We ran r2SCAN meta-GGA on Re2FeNi12Rh8B6 (Fm-3m) and found that its ρ is 10.60 g/cm^3, its energy relative to competing phases is 24 meV atom⁻¹, its cohesive energy E_c is 5.62 eV per atom and its DOS at the Fermi level is 0.63 per eV per atom.
We ran r²SCAN+rVV10 on Ba2SiTe2S2 (P2_1/m) and found that its net magnetic moment μ is 0.0 μB per atom.
We ran r2SCAN meta-GGA on Ca2Pd5Cu5 (Pmmm) and found that its net magnetic moment μ is 0.0 μB per atom.
When NaRhO3 (R-3) is calculated with r2SCAN meta-GGA, the max. atomic moment is 0.78 μB, the magnetization is 0.00 T and the energy of the lowest non-ferromagnetic order relative to the ferromagnetic state is -15 meV per magnetic atom.
We ran HSE06 hybrid DFT on ZnP2 (I4_1/amd) and found that its net magnetic moment μ is 0.0 μB per atom.
We ran r2SCAN meta-GGA on a (100)-oriented (NH4)4KMgZn6In2F21 surface (C2) and found that its ionisation energy is 6.1 eV.
We ran r²SCAN+rVV10 on Bi2S3 (Fddd) and found that its formation energy from the elements is -0.4 eV per atom. Experimentally, Bi2S3 (Pnma) has a formation enthalpy of -143.1 kJ/mol (298 K, tabulated standard enthalpy of formation).
When a (0001)-oriented Zr4PbC3Bi surface (P3m1) is calculated with r²SCAN+rVV10, the γ_surf is 0.2 J/m².
We ran the study of a defect (r²SCAN, against HSE06's band edges) on the hydrogen interstitial in Ba6Si2O (P2_1/c) and found that its E_f(defect) at E_F = (E_V + E_C)/2 for the most favorable chemical potentials is -0.20 eV.
When Li3PtAl (R3m) is calculated with r2SCAN meta-GGA, the net magnetic moment μ is 0.0 μB per atom.
We ran r²SCAN+rVV10 on HgZn4TeSe4 (Imm2) and found that its formation energy from the elements is -0.6 eV per atom.
We ran r2SCAN meta-GGA on Sc2ZrGe5Se (Pmmn) and found that its computed E_g is 0.0 eV.